1. zirconium monogermanide (Pnma), (100) facet, t_film = 3.5 Å: MACE-MPA-0 (machine-learned potential) E_surf 1.82 J m⁻²
2. In2GaSb2As (Cm), (010) facet, t_film = 4.5 Å: PBE E_vac − E_CBM 3.76 eV
3. SnSSe (P3m1), Cl substituting for S (site 2 of 3), 1 in 12: PET-OMat-S+D3(BJ) (machine-learned potential) substitution energy -0.67 eV
4. WMoO6 (Pmn21): rVV10 (remark: without LO-TO splitting) highest-frequency Γ mode without LO–TO splitting 1011 1/cm
5. beta-Y2Si2O7 (C2/m), (110) surface, 16.1 Å film: PBEsol ionization potential 6.39 eV
6. W2MoGeSi5 (Cm), (010) facet, t_film = 6.8 Å: PBEsol D(E) averaged from about 0.2 eV below to about 0.2 eV above E_F 0.729 states/eV per atom
7. rock-salt titanium mononitride (Fm-3m), (001) facet, t_film = 4.2 Å: PBE work function 2.55 eV; vs observed: TiN (Fm-3m): work function 3.74 eV
8. CaMg4O5 (R-3m), neutral Ca-on-Mg antisite (site 2 of 2), 40-atom cell, from the pure elements: PBEsol formation energy 0.18 eV
9. Pt3In2 (P63/mmc), (0001) facet, t_film = 13.7 Å: PET-OMat-S (machine-learned potential) E_surf 0.67 J m⁻²
10. In (Cmce), (001) surface, 5.1 Å film: LDA (remark: doubtful: it includes the strain energy of another functional's geometry) E_surf 0.58 J m⁻²; vs observed: In (I4/mmm): mean surface energy 0.6 J/m²
11. WMoO4 (P-6m2), Cl substituting for O (next to 3 W), 6.25% Cl doping: PBE (remark: doubtful: the moment doesn't fit the electron count, so bands are partly filled on this k-mesh) calculated widest band gap in the vicinity of the Fermi level 0.635 eV, calculated energy separation between the highest filled and lowest empty states 0.000 eV
12. In2Al3As5 (R3m): PET-OMAD-S (machine-learned potential) (remark: without LO-TO splitting) highest-frequency Γ mode without LO–TO splitting 365 1/cm
13. tungsten disulphide (P63/mmc), nanosheet, 4 layers thick: rev-vdW-DF2 effective mass of electrons 0.55 mₑ
14. wurtzite boron arsenide, S substituting for As, -2% (0001) epitaxial strain, dopant fraction 1/18: PBE calculated widest band gap in the vicinity of the Fermi level 1.043 eV, calculated energy separation between the highest filled and lowest empty states 0.000 eV; vs observed: undoped BAs (zincblende, F-43m): band gap 1.82 eV
15. In2Ga2Te2SeS (Cm): MACE-MPA-0+D3(BJ) (machine-learned potential) Hill shear modulus 14.37 GPa, E_VRH 36.54 GPa, highest phonon frequency at q = 0 for the cell used in the calculation 257.3 1/cm, ΔE_mix vs. Cm In4Te2SeS and Cm Ga4Te2SeS -3.831 meV/atom, Poisson's ratio (Voigt–Reuss–Hill average) 0.271
16. 2H β-gallium(II) selenide, nanosheet, 3 layers thick: PBE+D3(BJ) ionization potential 5.33 eV; vs observed: GaSe (phase not stated): ionisation energy 5.4 eV
17. TiPtSi2 (P21/m), (010) facet, t_film = 7.4 Å: PBEsol mean nearest-neighbour distance 2.455 Å, film thickness (nucleus to nucleus) 5.921 Å, minimum distance between any two atoms 2.384 Å
18. BaPtSi3 (I4mm), Cs substituting for Ba, substituted fraction x = 1/5: PBEsol D(E) averaged from about 0.4 eV below to about 0.4 eV above E_F 0.329 states/eV per atom
19. hcp Sc (P63/mmc): PBEsol atomic volume 23.6 A^3/atom; vs observed: volume 24.81 Å³/atom (diffraction)
20. GeSi3O8 (P2/m), Al substituting for Ge, substituted fraction x = 1/4: rev-vdW-DF2 (remark: doubtful: it includes the strain energy of another functional's geometry) substitution energy -3.05 eV
21. GaAlB2N4 (Amm2): HSE06@PBE calculated widest band gap in the vicinity of the Fermi level 4.475 eV, calculated energy separation between the highest filled and lowest empty states 4.475 eV
22. In3Ga3Al2N8 (P3m1): HSE06@PBE calculated widest band gap in the vicinity of the Fermi level 1.463 eV, calculated energy separation between the highest filled and lowest empty states 1.463 eV
23. indium monosulfide (C2/m), nanosheet, 2 layers thick: PBE+D3(BJ) cleaving energy 0.56 J m⁻²
24. thortveitite-type scandium disilicate, (110) facet, t_film = 5.1 Å: PBEsol E_surf 1.04 J m⁻²